{"compound": "zinc sulfide", "space_group": "P6222, hexagonal", "method": "PET-MAD-S 1.6+D3(BJ) (machine-learned potential)", "volume [Å³/atom]": 17, "experimental value": "ZnS (4-layer polytype, P63mc): volume 19.81 Å³/atom (diffraction)"}
{"compound": "CrZn2As2O9", "space_group": "P1, triclinic", "method": "PBE+U", "largest spin moment on one atom [μB]": 2.200}
{"compound": "ordered AlAs0.5Sb0.5", "space_group": "P-4m2, tetragonal", "method": "PET-OMat-S (machine-learned potential)", "shear modulus (Hill average) [GPa]": 32.69, "Young's modulus (Hill average) [GPa]": 82.32, "elastic constant C11 [GPa]": 107.3, "elastic constant C12 [GPa]": 22.56, "elastic constant C13 [GPa]": 41.98, "elastic constant C33 [GPa]": 84.57}
{"compound": "normal spinel Mg2SnO4", "space_group": "Fd-3m", "method": "DFT-PBE", "shear modulus (Hill average) [GPa]": 66.92, "Young's modulus (Hill average) [GPa]": 173.2, "energy relative to the Imma structure [meV/atom]": 26.71, "Poisson's ratio (Hill average)": 0.294, "longitudinal speed of sound in a polycrystal [km/s]": 6.974, "experimental value": "longitudinal speed of sound 6.83 km/s (spinel, polycrystal)"}